Computed values

Be₄Si₃BC₃N in P3m1, No. 156 | DFT (r2SCAN) | volume 8.7 Å³ per atom
CdZnSeS in P222 | DFT (r2SCAN) | volume 23.9 Å³ per atom
ThRhAsO in P4/nmm, No. 129 | DFT (r2SCAN) | volume 16.9 Å³ per atom
Sc₂SnO₂ in I4/mmm, No. 139 | DFT (r2SCAN) | volume 17.1 Å³ per atom
Ba₃InO in Imma, No. 74 | DFT (r2SCAN) | volume 33.4 Å³ per atom
Sn₄SF₆ in R3, No. 146 | r2SCAN+rVV10 | volume 18.8 Å³ per atom
Dy₁₅SbO₂₄ in R3, No. 146 | DFT (r2SCAN) | volume 14.9 Å³ per atom
Sr3Al2O5F2 in I4/mmm | hybrid DFT (HSE06) | volume 12.4 Å³ per atom
BaBON in P2₁/c, No. 14 | hybrid DFT (HSE06) | volume 14.9 Å³ per atom
Ti₁₃Nb₄O₄N₁₅ in P-3m1, No. 164 | DFT (r2SCAN) | volume 10.2 Å³ per atom
NiAs-type MgS | DFT (r2SCAN) | volume 17.7 Å³ per atom [measured: MgS (Fm-3m): volume = 17.61 Å³/atom (diffraction)]
Nb₅Se₈ in C2/m, No. 12 | r2SCAN+rVV10 | volume 20.8 Å³ per atom